Computed values

spinel ZnCr2S4 (Fd-3m) by r2SCAN+D4 → total magnetic moment per atom 0.9 μB/atom [lab value: saturation moment per atom = 0.8571 μB (single crystal, in a saturating field, 1.5 K, pulsed-field magnetisation)]
Al₂₀V₂La (Fd3̄m, No. 227) by AM05 → total magnetic moment per atom 0.0 μB/atom
srebrodolskite (Fe₂Ca₂O₅) by GGA-PBEsol (remark: in its own antiferromagnetic order) → total magnetic moment per atom 0.0 μB/atom
CdEuGeSe₄ (Ama2, No. 40) by LAK (remark: in its own antiferromagnetic order) → total magnetic moment per atom 0.0 μB/atom
CdCl2-type CoCl₂ (R3̄m, No. 166) by PBE+D3 (remark: D3 may have made this false; in its own antiferromagnetic order) → total magnetic moment per atom 0.0 μB/atom
zircon-type CrYO₄ by MS2 → total magnetic moment per atom 0.2 μB/atom
h-MnHoO₃ by RPBE (remark: 4f moments left out) → total magnetic moment per atom 0.3 μB/atom
hexagonal Pd₂Si by rVV10 → total magnetic moment per atom 0.0 μB/atom
T′-CuNd₂O₄ (I4/mmm, No. 139) by r2SCAN+D3 (remark: in its own antiferromagnetic order; 4f moments left out) → total magnetic moment per atom 0.0 μB/atom
AgTlSe₂ (P3̄1m, No. 162) by rVV10 → total magnetic moment per atom 0.0 μB/atom
helvite (Mn₄Be₃Si₃O₁₂S) by GGA-PBEsol (remark: in its own antiferromagnetic order) → total magnetic moment per atom 0.0 μB/atom
rhombohedral Ni₃S₂ by PBE+U → total magnetic moment per atom 0.2 μB/atom
Gd₂Ba₃P₄S₁₆ (Pbcn, No. 60) by HSE (remark: in its own antiferromagnetic order) → total magnetic moment per atom 0.0 μB/atom
fcc Ir by GGA-PBEsol → total magnetic moment per atom 0.0 μB/atom
TaNi3 (P21/m) by OFR2 → total magnetic moment per atom 0.0 μB/atom
CuSiO3·H2O (R-3) by GGA-PBE (remark: in its own antiferromagnetic order) → total magnetic moment per atom 0.0 μB/atom
GaMo4S8 (F-43m) by vdW-DF3-opt2 → total magnetic moment per atom 0.1 μB/atom
Cr₅B₃ (I4/mcm, No. 140) by BLYP → total magnetic moment per atom 0.0 μB/atom
perovskite MnRbF₃ by r2SCAN+D4 (remark: in its own antiferromagnetic order) → total magnetic moment per atom 0.0 μB/atom
BaGd2CuO5 (Pnma) by r2SCAN+D3 (remark: in its own antiferromagnetic order) → total magnetic moment per atom 0.0 μB/atom
AuBe5-type Ni₅Zr by vdW-DF2 → total magnetic moment per atom 0.1 μB/atom
beta′-AlTiNi₂ by HSEsol → total magnetic moment per atom 0.2 μB/atom
1T-TiTe₂ by r2SCAN-L → total magnetic moment per atom 0.0 μB/atom
CsCl-type PdLu by vdW-DF3-opt2 → total magnetic moment per atom 0.0 μB/atom
GdB₆ (Pm3̄m, No. 221) by LAK (remark: in its own antiferromagnetic order) → total magnetic moment per atom 0.0 μB/atom
tetragonal CsO₂ by HSE06+D3 (remark: in its own antiferromagnetic order) → total magnetic moment per atom 0.0 μB/atom
orthorhombic CoP by vdW-DF2 → total magnetic moment per atom 0.1 μB/atom
pyrite-type RhSe₂ (Pa3̄, No. 205) by rev-vdW-DF2 → total magnetic moment per atom 0.0 μB/atom
WCoBa₂O₆ (Fm3̄m, No. 225) by HSE → total magnetic moment per atom 0.3 μB/atom [lab value: saturation moment per atom = 0.21 μB (in a saturating field, 1.6 K, pulsed-field magnetization)]
columbite Nb₂NiO₆ by revPBE+D3 (remark: D3 may have made this false) → total magnetic moment per atom 0.2 μB/atom
Heusler GaHfPd₂ by LAK → total magnetic moment per atom 0.0 μB/atom
pseudo-hollandite Cr₅TlSe₈ by SCAN (remark: in its own antiferromagnetic order) → total magnetic moment per atom 0.0 μB/atom